With r2SCAN+U, we obtain for antimony(V) fluoride (SbF5) (Cmc21, orthorhombic) a calculated smallest direct gap of 5.01 eV. Calculations on MgH2SO4F2 (P21/m, monoclinic) with HSE06+D3 yield a calculated smallest direct gap of 8.28 eV, a crystal density of 2.28 g/cc and a ΔE vs. competing phases of 45 meV atom⁻¹. With HSE, we obtain for ZnMoN2 (P63/mmc, hexagonal) a calculated smallest direct gap of 2.36 eV. With HSE, we obtain for PbThF6 (P-6) a calculated smallest direct gap of 7.19 eV. With r2SCAN+rVV10, we obtain for CuScTe2 (P3m1, trigonal) a calculated smallest direct gap of 0.91 eV. With r2SCAN+rVV10, we obtain for KNa(NO3)2 (R-3) a calculated smallest direct gap of 3.65 eV. Calculations on YCuSeS (P21/c, monoclinic) with HSE yield a calculated smallest direct gap of 1.71 eV. Calculations on strontium hexafluorozirconate (SrZrF6) (Fm-3m, cubic) with HSE yield a calculated smallest direct gap of 9.34 eV. With HSE, we obtain for Ba2AgBi (Fm-3m) a calculated smallest direct gap of 0.76 eV. With HSE, we obtain for BaMgZnN2 (P-3m1, trigonal) a calculated smallest direct gap of 2.06 eV. Experimentally, Al2SiO2N2 (beta-sialon, P63/m) has a band gap of 5.0 eV (ceramic). Calculations on Al2SiO2N2 (P21/m, monoclinic) with GGA-PBE yield a calculated smallest direct gap of 3.45 eV. Calculations on TiFeOsSi (F-43m, cubic) with HSE yield a calculated smallest direct gap of 2.10 eV. Calculations on RbGdTeS (Pmmn, orthorhombic) with HSE yield a calculated smallest direct gap of 2.63 eV and a crystal density of 4.87 g/cc. Calculations on LiBF4 (P3121) with HSE yield a calculated smallest direct gap of 10.89 eV. With HSE, we obtain for NaTaO2 (R3m) a calculated smallest direct gap of 2.78 eV. Calculations on Ba2SrMoO6 (R3, rhombohedral) with HSE yield a calculated smallest direct gap of 4.03 eV. Experiment gives Ta2O5 (Amm2) a band gap of 4.0 eV (powder, diffuse reflectance). Experiment gives Ta2O5 (phase not stated) a band gap of 4.0 eV (approximate). Experiment gives Ta2O5 (α (tetragonal)) a density of 8.37 g/cm³ (296 K). With HSE, we obtain for B-tantalum(V) oxide a calculated smallest direct gap of 4.93 eV, a calculated band gap with SOC of 4.71 eV, a crystal density of 8.73 g/cc and a ΔE vs. competing phases of 9 meV atom⁻¹. Calculations on Li3Ni2SbO6 (C2/m) with GGA-PBE yield a calculated smallest direct gap of 1.76 eV. Calculations on KSbCl6 (R-3, rhombohedral) with GGA-PBE yield a calculated smallest direct gap of 2.04 eV. Calculations on Rb4Tl4SrO5 (I4/mmm, tetragonal) with r2SCAN+rVV10 yield a calculated smallest direct gap of 0.41 eV. Calculations on TlLaCd2S4 (R-3m) with HSE yield a calculated smallest direct gap of 1.93 eV. With HSE, we obtain for SiAs2O5 (P-421m) a calculated smallest direct gap of 4.74 eV. With r2SCAN+U, we obtain for CrWCl6 (P-31m, trigonal) a calculated smallest direct gap of 3.06 eV. Calculations on PbBiF5 (P4/nmm, tetragonal) with HSE yield a calculated smallest direct gap of 6.50 eV.